With LDA, we obtain for RhCo2Ni in No. 25 a volume of 11.1 Å³/atom.

Calculations on NbHfSTe3 in No. 156 with LDA (remark: doubtful: it includes the strain energy of another functional's geometry) yield an E_form of -0.73 eV per atom.

Experiment gives SrZrO3 (Pnma) a volume of 13.79 Å³/atom (diffraction). With HSE06, we obtain for SrZrO3 in No. 148 a volume of 15.0 Å³/atom.

Calculations on a nanosheet of GeSb2Te4 (uniaxially strained by +1% along a shortest lattice vector) with MACE-MPA-0 (machine-learned potential) yield a strain energy of 0.410 meV per atom and a uniaxial stress as force per unit width (positive for tension) of 0.566 N/m.

With LDA, we obtain for Nb3Co2NiSi3 in No. 156 (-1% [0001] uniaxial strain) a DOS near E_F (about ±0.2 eV) of 0.493 states/eV per atom.

With HSE06, we obtain for RbK2Yb3S6 in No. 12 a volume of 26.6 Å³/atom.

With PBEsol, we obtain for Ti4NiRh in P4/mmm (-1% biaxial strain in the (001) plane) a strain energy of 2.651 meV per atom and an average of the two in-plane principal stresses (tension taken as positive) of -2.455 GPa.

With PBEsol, we obtain for Ta2W3 in No. 166 a volume of 16.3 Å³/atom.

Calculations on Y2TaN3O in No. 71 (under 15 GPa pressure) with r2SCAN yield a volume of 12.7 Å³/atom.

Calculations on PbZrO3 in No. 38 (sheared by +4.5% between the [100] and [010] axes) with HSE06 yield an electron band mass of 0.35 mₑ.

Calculations on CaV2O5 in Pmmn with HSE06 (remark: not the ground state) yield a calculated E_g of 3.07 eV.

Calculations on SrCd2Sn2 in No. 11 with r2SCAN yield a compression modulus of 46 GPa.

Calculations on AlB2 in No. 191 (uniaxial [1-100] strain of +2%, laterally clamped) with r2SCAN yield a mean nearest-neighbor separation of 1.954 Å, a smallest first-neighbour distance of boron of 1.739 Å and a d_max from B to its first coordination shell of 1.761 Å.

Calculations on MnV5B8 in No. 5 (-1% (100) biaxial strain) with HSE06 (remark: doubtful) yield a net spin moment of 0.21 μ_B/atom.

With HSE06, we obtain for IrNi3Ru6Al2 in No. 156 a DOS near E_F (about ±0.4 eV) of 0.819 states/eV per atom.

With PBEsol+DMFT, we obtain for Ca2Co2SiN in No. 71 (-1% (010) biaxial strain) a largest long-lived d-shell local moment in the paramagnetic state of 0.207 μ_B, a maximum short-time (τ = 0) d-shell moment of 1.401 μ_B and a QP mass enhancement of 1.420.

With PBEsol, we obtain for Hg3Be2Se4Te in No. 44 a volume of 24.1 Å³/atom.

Calculations on RaSr2PdO5 in No. 71 (-1.6% [010] uniaxial strain) with v2-sregTM yield a DOS near E_F (about ±0.2 eV) of 0.260 states/eV per atom.

With r2SCAN, we obtain for SnC in P3m1 an E_form of 0.69 eV per atom.

With r2SCAN+D3(BJ), we obtain for Mo3PtS7Te in Pm a calculated E_g of 0.00 eV.

Calculations on Ag2AlBSe4 in No. 82 with WC+SOC yield a calculated minimum vertical band gap of 1.187 eV.

With SevenNet-0 (machine-learned potential), we obtain for Rb2NbVS4 in P-6m2 a lowest ω_opt(Γ) (< 0 if imaginary) of 47.83 1/cm.

Calculations on UAg2Si2 in No. 139 with HSE06 yield an E_form of -0.35 eV per atom.

With SCAN+rVV10, we obtain for PdSnSe4 in No. 12 (starting from the P-1 structure) a volume of 23.4 Å³/atom.